Calculated properties

Q: What does r2SCAN, at 300 K with vibrations give for MoB (space group I41/amd)?
A: The r2SCAN volume at 300 K including vibrational effects is 10.38 A^3/atom.
Experimentally, MoB (I41/amd) has a volume of 10.23 Å³/atom (diffraction).